Task: estimate the r²SCAN result for ordered Ba0.5Ca0.5SnO3 (P4/mmm) (remark: doubtful).
Answer: directional harmonic mean hole mass ⟨1/mh*⟩⁻¹ 1.944 m_0

Q: What does RPBE give for Ba2LiScO4 (P4/mmm) (+1% biaxial strain in the (001) plane)?
A: The directional harmonic mean hole mass ⟨1/mh*⟩⁻¹ is 0.996 m_0.

Task: estimate the GGA-PBE result for ordered Hf0.5Ti0.5F4 (P2) (remark: doubtful).
Answer: directional harmonic mean hole mass ⟨1/mh*⟩⁻¹ 6.043 m_0

Q: What does GLLB-SC give for a two-dimensional crystal of WS2 (strained -1% along both in-plane axes)?
A: The directional harmonic mean hole mass ⟨1/mh*⟩⁻¹ is 0.421 m_0.

Q: What does rev-vdW-DF2 give for a two-dimensional crystal of BaGeO2?
A: The directional harmonic mean hole mass ⟨1/mh*⟩⁻¹ is 2.037 m_0.

Task: estimate the r²SCAN result for MgZn2Te3 (P6_3mc) (same cell size and shape as CdZn2Te3).
Answer: directional harmonic mean hole mass ⟨1/mh*⟩⁻¹ 0.314 m_0

Task: estimate the GGA-PBE result for ordered InGa0.5Al0.5O3 (P-6m2) (remark: doubtful).
Answer: directional harmonic mean hole mass ⟨1/mh*⟩⁻¹ 1.914 m_0

Q: What does GGA-PBEsol give for ScBN2 (Pmn2_1)?
A: The directional harmonic mean hole mass ⟨1/mh*⟩⁻¹ is 0.455 m_0.

Q: What does rev-vdW-DF2 give for WO2Cl2 (Pmc21) (-3% uniaxial strain along [100], other dimensions held) (remark: doubtful)?
A: The directional harmonic mean hole mass ⟨1/mh*⟩⁻¹ is 1.577 m_0.

Q: What does GGA-PBEsol give for Na3GaF6 (Fm-3m) (remark: doubtful)?
A: The directional harmonic mean hole mass ⟨1/mh*⟩⁻¹ is 3.369 m_0.

Q: What does r²SCAN give for ordered SrHf0.5Zr0.5O3 (Pmm2) (remark: doubtful)?
A: The directional harmonic mean hole mass ⟨1/mh*⟩⁻¹ is 1.280 m_0.

Task: estimate the GGA-PBEsol result for ordered Hf0.75Zr0.25O2 (Pmm2) (uniaxial strain ∥ [001]: -0.5%) (remark: doubtful).
Answer: directional harmonic mean hole mass ⟨1/mh*⟩⁻¹ 1.116 m_0

Q: What does r²SCAN give for w-BN (P63mc) (+3% uniaxial strain along [0001], other dimensions held)?
A: The directional harmonic mean hole mass ⟨1/mh*⟩⁻¹ is 0.662 m_0, the strain-induced change in total energy is 16.23 meV per atom and the stress along the uniaxial loading direction (positive for tension) is 28.10 GPa.

Q: What does GGA-PBEsol give for CaZn3O4 (R3m)?
A: The directional harmonic mean hole mass ⟨1/mh*⟩⁻¹ is 0.995 m_0.

Q: What does LDA give for TlMnF3 (Pm-3m) (+2.25% uniaxial strain along [001], other dimensions held)?
A: The directional harmonic mean hole mass ⟨1/mh*⟩⁻¹ is 3.132 m_0 and the maximum site-projected spin moment is 4.774 Bohr magnetons.
Measurements on unstrained TlMnF3 (cubic perovskite, Pm-3m) find an ordered moment of 4.9 μB (for Mn, 4.2 K, neutron diffraction).

Q: What does AM05 give for ordered Cs0.5K0.5AsF6 (P-1)?
A: The directional harmonic mean hole mass ⟨1/mh*⟩⁻¹ is 6.830 m_0.

Q: What does vdW-DF give for monoclinic Li2MnO3 ((001) in-plane biaxial strain of +3%, no out-of-plane cell relaxation)?
A: The directional harmonic mean hole mass ⟨1/mh*⟩⁻¹ is 2.736 m_0 and the maximum site-projected spin moment is 2.633 Bohr magnetons.
In the lab, unstrained Li2MnO3 (C2/m) shows an ordered moment of 2.345 μB (for Mn, 6 K, neutron powder diffraction).

Q: What does RPBE give for Sc2O2S (I4/mmm)?
A: The directional harmonic mean hole mass ⟨1/mh*⟩⁻¹ is 0.658 m_0, the c11 is 220.9 GPa, the c12 is 54.20 GPa, the c13 is 31.71 GPa and the c33 is 180.3 GPa.

Q: What does GGA-PBE give for MnSiCO (Cm) ((001) in-plane biaxial strain of -1.5%)?
A: The directional harmonic mean hole mass ⟨1/mh*⟩⁻¹ is 1.182 m_0, the maximum site-projected spin moment is 4.012 Bohr magnetons, the strain-induced change in total energy is 5.788 meV per atom and the average in-plane stress (tensile positive) is -5.409 GPa.

Task: estimate the r2SCAN+D3(BJ)-ATM result for ordered AlAs0.5Sb0.5 (P3m1).
Answer: directional harmonic mean hole mass ⟨1/mh*⟩⁻¹ 0.272 m_0, modulus of rigidity (Hill average) 37.69 GPa, Young's modulus (Voigt–Reuss–Hill average) 94.87 GPa, c11 121.3 GPa and c12 39.35 GPa

Task: estimate the PBE+U result for BaAl2SnO6 (R32).
Answer: directional harmonic mean hole mass ⟨1/mh*⟩⁻¹ 1.090 m_0

Task: estimate the GGA-PBEsol result for AlB2N2P (Cm) (remark: doubtful).
Answer: directional harmonic mean hole mass ⟨1/mh*⟩⁻¹ 0.506 m_0

Task: estimate the GGA-PBEsol result for Na2Zn2CSe (P4mm) (uniaxial strain ∥ [001]: -1.2%) (remark: doubtful).
Answer: directional harmonic mean hole mass ⟨1/mh*⟩⁻¹ 0.685 m_0

Q: What does GGA-PBE give for AlIn5P6 (Cm)?
A: The directional harmonic mean hole mass ⟨1/mh*⟩⁻¹ is 0.157 m_0.

Task: estimate the LDA result for Mg2TiGeO6 (R3) (-0.8% uniaxial strain along [0001]).
Answer: directional harmonic mean hole mass ⟨1/mh*⟩⁻¹ 1.596 m_0

Q: What does LDA give for HfSn2SiO8 (Cmm2) (uniaxial strain ∥ [010]: -1.5%)?
A: The directional harmonic mean hole mass ⟨1/mh*⟩⁻¹ is 1.661 m_0.

Task: estimate the GGA-PBEsol result for ordered ScIn0.5Ga0.5O3 (P-6m2).
Answer: directional harmonic mean hole mass ⟨1/mh*⟩⁻¹ 1.176 m_0, modulus of rigidity (Hill average) 64.85 GPa, Young's modulus (Voigt–Reuss–Hill average) 173.5 GPa, c11 271.7 GPa and c12 168.2 GPa

Task: estimate the GGA-PBEsol result for orthorhombic MgSiN2 (under +1.2% shear between [001] and [010]).
Answer: directional harmonic mean hole mass ⟨1/mh*⟩⁻¹ 1.394 m_0, strain-induced change in total energy 0.584 meV per atom and τ 1.462 GPa

Q: What does GGA-PBE give for AlTaO4 (C2/m)?
A: The directional harmonic mean hole mass ⟨1/mh*⟩⁻¹ is 2.788 m_0.

Q: What does mBJ give for InBN2 (R3m)?
A: The directional harmonic mean hole mass ⟨1/mh*⟩⁻¹ is 0.501 m_0.

Q: What does WC give for Cs2PbCdCl6 (P4/mmm) ((001) in-plane biaxial strain of +0.5%)?
A: The directional harmonic mean hole mass ⟨1/mh*⟩⁻¹ is 0.248 m_0.

Task: estimate the rSCAN result for LaYGa2O6 (P4/mmm) (at 3 GPa).
Answer: directional harmonic mean hole mass ⟨1/mh*⟩⁻¹ 0.884 m_0